Calculated properties

As1 Co2 Sb1 [Cm] by revPBE (remark: doubtful: it includes the strain energy of another functional's geometry) => enthalpy of formation -0.02 eV atom⁻¹
Al2 As2 Bi1 In2 Sb1 [Pmm2] by GGA-PBE => lattice parameter a 4.443 Å, b-axis lattice constant 8.748 Å, cell length c 6.259 Å, density ρ 5.216 g/cm³, average nearest-neighbor distance ⟨d$_{NN}$⟩ 2.633 Å, minimum first-shell coordination distance d$_{min}$ of Al 2.555 Å
Ge1 O4 Si1 [I4$_{1}$md] by HSE06@PBE => calculated band gap 4.99 eV
monoclinic zirconia by GGA-PBE (remark: doubtful) => hole effective mass (harmonic mean over directions) 2.529 m_0
Ge2SnS2Te [Imm2] by LAK (remark: doubtful: it includes the strain energy of another functional's geometry) => enthalpy of formation -0.05 eV atom⁻¹
xanthoconite (silver thioarsenite), -2% axial strain in the [001] direction by r²SCAN => longest Ag–X distance (X = first-shell neighbor) 2.585 Å, average Poisson strain 0.742 %
Sn3Ge3Si2 [P3m1] by GGA-PBE => mean atomic volume 27.4 Å³ per atom
Ba2SrTi3O9 [Cm], +2.25% biaxial strain in the (001) plane by GGA-PBEsol => calculated minimum vertical band gap 2.705 eV
Mg6 S5 Te1 [P3m1] by GGA-PBEsol => mean atomic volume 24.1 Å³ per atom
Cr3Si-type Mo$_{3}$Os, -2.4% biaxial strain parallel to (001) by GGA-PBEsol => mean atomic volume 14.6 Å³ per atom; vs expt.: unstrained Mo3Os (Pm-3n): volume = 15.34 Å³/atom (diffraction)
AlInGa2S6 [R3], +2.4% biaxial strain in the (0001) plane by PET-OMat-S (machine-learned potential) => mean atomic volume 20.1 Å³ per atom
In2PBr [R3m] by PET-OMAD-S+D3(BJ) (machine-learned potential) => single-crystal elastic constant C44 5.97 GPa, polycrystalline Poisson's ratio ν (Hill average) 0.322
O2 Se1 Zn1 Zr1 [P4/mmm] by GGA-PBE (remark: doubtful: it includes the strain energy of another functional's geometry) => enthalpy of formation -1.67 eV atom⁻¹
Ge1 Pb1 [I$\bar{4}$m2] by LDA (VWN) => DOS within ~0.2 eV of E$_{F}$ 0.506 states/eV per atom, average Fermi velocity 11.72 10⁵ m/s
Ca3 Cd1 S3 Se3 Zn2 [P31m] by GGA-PBEsol => electron effective mass m* 0.15 m_0
Ga7 In1 S1 Se7 [P3m1] by r2SCAN+D3(BJ) => mean atomic volume 24.7 Å³ per atom
sodium pertechnetate [I4$_{1}$/a], under 3 GPa pressure by GGA-PBE => electron effective mass m* 2.58 m_0
Ga1 In1 N6 Sc4 [C2/m], (001)-plane biaxial strain: -4.5%, cell clamped out of plane by GGA-PBE (remark: doubtful) => electron effective mass m* 0.50 m_0
Mo1 S6 W2, two-dimensional (2D) nanosheet, ε$_{biax}$ = +0.5% in plane by GGA-PBE => hole effective mass (harmonic mean over directions) 2.112 m_0, energy relative to the unstrained structure 0.805 meV/atom, avg. in-plane σ$_{2D}$ (tension > 0) 0.869 N/m
Pb1 Si1 Sn2 [P3m1] by PET-OMAD-S (machine-learned potential) => mean atomic volume 32.1 Å³ per atom
Bi5 Sb1 Se2 Te7 [P3m1], +1% biaxial strain parallel to (0001) by PET-OMat-S+D3(BJ) (machine-learned potential) => energy relative to the unstrained structure 1.028 meV/atom, average in-plane stress (tensile positive) 0.508 GPa
Cd3 S1 Se1 Te1 [Cc] by GGA-PBE => enthalpy of formation -0.56 eV atom⁻¹
C1 Mo1 S1 Zr1 [P$\bar{6}$m2] by LDA => calculated band gap 0.00 eV
gallium phosphide [P$\bar{6}$m2], under 1.5 GPa pressure by rev-vdW-DF2 => DOS within ~0.2 eV of E$_{F}$ 0.108 states/eV per atom, enthalpy relative to the P63/mmc phase -35.32 meV/atom